{"compound": "Si2N2O", "space_group": "Cmc21", "system": "-1.2% biaxial strain in the (010) plane", "method": "PBE0@PBE", "calculated VBM–CBM gap [eV]": 7.5}
{"compound": "Ti₃VO₈", "space_group": "#115", "system": "under an applied pressure of 7.5 GPa", "method": "LAK", "density of electronic states g(E) within roughly 0.4 eV on either side of the Fermi level [states/eV per atom]": 0.214, "spin polarisation of the electronic states near the Fermi level [%]": 98.91, "max. atomic spin moment ms [μ_B]": 1.032}
{"compound": "NbZrCN", "space_group": "#160", "system": "under an applied pressure of 10 GPa", "method": "GGA-PBE", "density of electronic states g(E) within roughly 0.2 eV on either side of the Fermi level [states/eV per atom]": 0.324, "⟨vF⟩ [10⁵ m/s]": 6.762}
{"compound": "TiReTe₄", "space_group": "#187", "system": "under an applied pressure of 4 GPa", "method": "rev-vdW-DF2", "volume [Å3/atom]": 24}
{"compound": "CsCl-type AuY", "method": "MACE-MPA-0 (machine-learned potential)", "volume [Å3/atom]": 24, "observed": "volume = 22.54 Å³/atom (diffraction)"}
{"compound": "PtAg2H2", "space_group": "Immm", "system": "+1.5% uniaxial strain along [010]", "method": "revTPSS", "calculated VBM–CBM gap [eV]": 0.0}
{"compound": "W2Mo2Te5SSe2", "space_group": "Cm", "system": "+2.4% biaxial strain in the (100) plane, other dimensions held", "method": "r2SCAN+rVV10", "mh* (harmonic average over directions) [mₑ]": 1.090, "half-trace of the in-plane stress tensor (compression negative) [GPa]": 4.141}
{"compound": "Ag₅CuSn₂", "space_group": "#11", "system": "ε_[001] = +2.4%, uniaxial", "method": "r²SCAN", "density of electronic states g(E) within roughly 0.4 eV on either side of the Fermi level [states/eV per atom]": 0.245}